DFT results

| compound | space group | case | theory | remark | result | experiment |
|---|---|---|---|---|---|---|
| trigonal Cs2La2SSe3 | P3m1 | - | rMS-RPBEl | - | effective mass of electrons 0.70 m_e | - |
| Sr2SbBr | R-3m | - | mBEEF | doubtful | effective mass of electrons 0.47 m_e | - |
| tetragonal TaIr2Ga | I4/mmm | - | MACE-MPA-0 (machine-learned potential) | without LO-TO splitting | highest-frequency Γ mode without LO–TO splitting 194 cm⁻¹ | - |
| tetragonal YTi2N3 | I4/mmm | - | HSE | - | mean density of states in a window of roughly ±0.2 eV centred on E_F 0.282 states/eV per atom | - |
| tetragonal V3Se2 | I4/mmm | lattice parameters set to V3Te2 values | HSE06+D3(BJ) | - | calculated band-gap energy 0.00 eV | - |
| pyrite-type SiO2 | Pa-3 | at 6 GPa | PBE0 | without LO-TO splitting | highest-frequency Γ mode without LO–TO splitting 859 cm⁻¹ | SiO2 (P42/mnm) at ambient pressure: highest zone-centre phonon 966.2 cm⁻¹ (Raman) |
| rhombohedral ScRhH6 | R-3m | - | DFT-LDA | - | calculated band-gap energy 0.00 eV | - |
| BaSrAg4Ge2Si2 | Amm2 | - | HSE | - | average volume per atom 21.8 Å³ per atom | - |
| tetragonal Sr4La2AlInO2 | I4/mmm | - | HSE | - | mean density of states in a window of roughly ±0.2 eV centred on E_F 0.127 states/eV per atom; polycrystalline shear modulus in the Voigt-Reuss-Hill approximation 38.49 GPa; Hill-averaged Young's modulus 92.73 GPa; elastic stiffness constant C11 99.36 GPa; elastic stiffness constant C12 20.05 GPa; elastic stiffness constant C13 33.63 GPa | - |
| trigonal BAl3P3Sb | P3m1 | - | MACE-MPA-0 (machine-learned potential) | - | average volume per atom 20.3 Å³ per atom | - |
| rhombohedral CsAlC2S6 | R-3 | - | mTASK | - | hole conductivity effective mass (directional harmonic mean) 1.827 m_e | - |
| Co3N | P6322 | -2.25% biaxial strain in the (11-20) plane | r²SCAN | doubtful | average volume per atom 9.3 Å³ per atom | - |
| triclinic CuAg3Si2Se6 | P1 | under 1.5 GPa | HSE | - | minimum optical phonon frequency ω_min at the Γ point (imaginary modes negative) 27.52 cm⁻¹ | - |
| tetragonal Zr8Co2NiPt | P422 | - | HSE | - | elastic stiffness constant C33 146.8 GPa; elastic stiffness constant C44 28.70 GPa; Poisson's ratio (Hill) 0.432; longitudinal sound speed in the polycrystalline material 4.152 km/s; aggregate shear-wave velocity V_S 1.433 km/s; Debye temperature from elastic constants 182.6 K | - |
| monoclinic W4SeS3Te4 | Pm | - | r²SCAN+rVV10 | - | density 8.890 g/cm^3; mean nearest-neighbour distance 2.530 Å; lattice parameter a 5.829 Å; lattice constant b 3.365 Å; cell length c 13.67 Å; conventional-cell β 98.16 degrees | - |
| tetragonal Pt4Pd3In | I4/mmm | lattice parameters set to Pt4Pd3Al values | HSE | - | mean density of states in a window of roughly ±0.2 eV centred on E_F 0.805 states/eV per atom | - |
| orthorhombic HfTiNb8 | Cmmm | +3% biaxial strain parallel to (010) | GGA-PBEsol | - | minimum optical phonon frequency ω_min at the Γ point (imaginary modes negative) 16.10 cm⁻¹ | - |
| tetragonal Sc2CuAg | P4/mmm | - | GGA-PBEsol | - | B_0 95 GPa | - |
| rhombohedral Mg3ZnS2Te2 | R3m | - | HSE | - | average volume per atom 26.9 Å³ per atom | - |
| KY2NbO6 | C2/m | - | r²SCAN | without LO-TO splitting | highest-frequency Γ mode without LO–TO splitting 800 cm⁻¹ | - |
| tetradymite-type Sb2SeTe2 | - | applied [1-100]–[0001] shear of +6.75% | optPBE-vdW | - | minimum optical phonon frequency ω_min at the Γ point (imaginary modes negative) 40.49 cm⁻¹ | - |
| pyroxene-type BiGaO3 | - | - | r²SCAN+D4 | without LO-TO splitting | highest-frequency Γ mode without LO–TO splitting 745 cm⁻¹ | - |
| trigonal Cu3Ir4Ge2 | P-3m1 | - | MACE-MPA-0 (machine-learned potential) | - | minimum optical phonon frequency ω_min at the Γ point (imaginary modes negative) 68.74 cm⁻¹ | - |
| rhombohedral MgZnSe2 | R-3m | - | TASK | - | calculated minimum vertical band gap 2.209 eV | - |
| Ti3Ge | I4/mmm | - | BEEF-vdW | - | B_0 124 GPa | - |
| hexagonal NbAs2 | P6_422 | - | GGA-PBEsol | - | formation energy per atom -0.34 eV/atom | - |
| monoclinic BaNb2O6 | C2/m | ε_[001] = -0.8%, uniaxial | HSE | - | largest O–ligand distance in the first coordination shell 2.186 Å; average lateral strain 0.141 % | - |
| monoclinic Gd3RbNa2S6 | C2/m | - | HSE | - | B_0 44 GPa | - |
| monoclinic Pb5Se7 | C2/m | - | GGA-PBEsol | - | formation energy per atom -0.27 eV/atom | - |
| triclinic In2SnTe2S3 | P1 | - | r²SCAN | - | B_0 15 GPa | - |
| monoclinic SrH2PbO2BrCl | Cm | - | GGA-PBEsol | doubtful | hole conductivity effective mass (directional harmonic mean) 2.909 m_e | - |
| tetragonal PbO2 | I4/m | - | HSE | - | formation energy per atom -0.69 eV/atom | PbO2 (plattnerite, P42/mnm): formation enthalpy -0.9584 eV/atom (298.15 K) |